| Crystal | Space group | Case | Functional | Remark | Result | measured |
|---|---|---|---|---|---|---|
| Mo2Se3Te | Pmm2 | - | PBE+D3(BJ) | - | lattice parameter along the a axis 3.333 Å; unit-cell edge length b 13.05 Å; c lattice constant 5.763 Å; density ρ 7.374 g/cm³; ⟨dNN⟩ 2.559 Å; smallest first-neighbour distance of selenium 2.522 Å | - |
| ordered Sn₀.₅Si₀.₅O₂ | C222₁, #20 | - | PBE | - | Debye temperature ΘD from the average sound velocity 284.0 K | - |
| In1 La2 Lu1 O6 | R3, #146 | - | r²SCAN | - | atomic volume 15 A^3/atom | - |
| L10 CoPt | P4/mmm, #123 | - | MS2 | - | atomic volume 13 A^3/atom | volume 13.34 Å³/atom (diffraction) |
| Co3RhAl4 | Im-3m | - | LDA | - | mean density of states in a window of roughly ±0.2 eV centred on EF 0.415 states/eV per atom | - |
| Br1 P1 Zn2 | - | ultrathin sheet | PET-OMAD-S (machine-learned potential) | without LO-TO splitting | highest Γ-point phonon frequency 362 cm-1 | - |
| ordered Ge₀.₂₅Si₀.₇₅O₂ | P2/m, #10 | (001) biaxial strain, ε∥ = +2%, ε⊥ = 0 | WC | - | calculated minimum direct energy gap 2.905 eV | - |
| titanium(IV) oxide (anatase) | - | - | GW (G₀W₀@PBE) | - | calculated Eg 3.5 eV | band gap 3.15 eV (anatase) |
| LaYbAl2O6 | P-3m1 | - | HSE06 | 4f levels left out | calculated Eg 5.1 eV | - |
| Al4 Ni1 Pt3 | R3, #146 | - | PBE | - | E_form -0.9 eV/atom | - |
| BiCl3 | - | sheet, on the lattice of YCl3 | SevenNet-0+D3(BJ) (machine-learned potential) | without LO-TO splitting | highest Γ-point phonon frequency 253 cm-1 | - |
| Al1 Pt1 | Pm3̄m, #221 | at the lattice parameters of NiAl | PET-OMat-S (machine-learned potential) | - | bulk modulus 441 GPa | - |
| Cs2 Ge1 I6 Pb1 | Fm3̄m, #225 | under biaxial strain of +3% in the (001) plane | r2SCAN+rVV10 | - | electron band mass 0.16 m_e | - |
| calcite-type indium(III) borate | R3̄c, #167 | under biaxial strain of -0.5% in the (0001) plane | PBEsol | - | low-frequency dielectric constant 10 | - |
| Hf1 Rh3 | Pm3̄m, #221 | under an applied pressure of 12 GPa | PBE | - | mean density of states in a window of roughly ±0.2 eV centred on EF 0.829 states/eV per atom; mean carrier speed at the Fermi energy 4.503 10⁵ m/s | - |
| Al1 O6 Ru1 Sb2 | C2/m, #12 | under an applied pressure of 6 GPa | PET-OMat-S (machine-learned potential) | - | atomic volume 12 A^3/atom | - |
| ordered Sc₀.₇₅In₀.₂₅N | C2/m, #12 | under biaxial strain of +1.6% in the (100) plane | SevenNet-l3i5+D3(BJ) (machine-learned potential) | - | atomic volume 12 A^3/atom | - |
| Nb1 W1 | P4/mmm, #123 | - | PBEsol | - | density ρ 13.66 g/cm³; ⟨dNN⟩ 2.667 Å; lattice parameter along the a axis 2.667 Å; c lattice constant 4.729 Å; mean distance between the niobium site and the 12 closest atoms 2.906 Å | - |
| Al1 Ga2 N3 | P3m1, #156 | +2.4% axial strain along [0001] at fixed cross-section | PBEsol | - | low-frequency dielectric constant 10 | - |
| PdAg3 | I4/mmm | +1.5% uniaxial strain along [001] | PBEsol | - | mean density of states in a window of roughly ±0.2 eV centred on EF 0.303 states/eV per atom; mean carrier speed at the Fermi energy 9.672 10⁵ m/s | - |
| Fe2 Mn1 Ni9 | Cmmm, #65 | - | PET-OMat-S (machine-learned potential) | - | shear modulus (VRH average) 93.77 GPa; VRH Young's modulus 238.2 GPa; νH 0.270; vL (polycrystal) 5.866 km s⁻¹; polycrystalline shear wave velocity 3.291 km s⁻¹; Debye temperature ΘD from the average sound velocity 488.7 K | - |
| Ag4 Cs1 Se3 | P4/mmm, #123 | - | LDA | - | atomic volume 23 A^3/atom | - |
| Bi2 Cl1 O4 Y1 | P4/mmm, #123 | - | PBE | - | electron band mass 0.27 m_e | - |
| alpha-niobium hemicarbide | Pnma, #62 | uniaxial strain ε = -0.8% along [010] | PBE | - | mean density of states in a window of roughly ±0.4 eV centred on EF 0.425 states/eV per atom | - |